compound & symmetry & case & method & volume [Å³/atom] & experimental value \\
\hline
NaLi$_{2}$Bi & Fm-3m, #225 & - & r2SCAN+rVV10 & 20.8 & - \\
HgMnO$_{3}$ & Pnma, #62 & - & r2SCAN+U & 10.7 & - \\
LaNi$_{5}$Si$_{2}$P & Cmcm, #63 & - & DFT-r2SCAN & 13.7 & - \\
LiMg2AlS4 & Pmn21 & - & DFT-r2SCAN & 21.3 & - \\
Lu$_{2}$SF$_{4}$ & R-3m, #166 & - & r2SCAN+rVV10 & 12.9 & - \\
NiPd$_{2}$F$_{6}$ & P4$_{2}$/mnm, #136 & - & r2SCAN+U & 13.1 & - \\
W$_{2}$BP & Amm2, #38 & no spin & DFT-PBE & 12.6 & - \\
Sr$_{3}$Ni$_{2}$O$_{6}$ & C2/c, #15 & - & r2SCAN+U & 12.9 & - \\
B$_{2}$O$_{3}$ (boric oxide) & C2, #5 & - & DFT-PBE & 28.5 & B2O3 (P3121): volume 9.05 Å³/atom (diffraction) \\
TlSrTaO$_{4}$ & Cmc2$_{1}$, #36 & - & DFT-HSE06 & 15.5 & - \\
Mn5Fe2S8 & P-42m & - & DFT-r2SCAN & 21.4 & - \\
SbO$_{2}$F & Pnma, #62 & - & DFT-r2SCAN & 12.8 & - \\
KCdP & P4/nmm & - & HSEsol & 25.0 & - \\
Zn$_{2}$P$_{2}$Se$_{6}$ (zinc phosphorus triselenide) & R-3, #148 & - & vdW-DF-cx & 22.4 & - \\
FeMoO₄Br & #8 & - & r2SCAN+U+rVV10 & 17.0 & - \\
Na2CdO2 & C2/c & - & DFT-HSE06 & 15.1 & - \\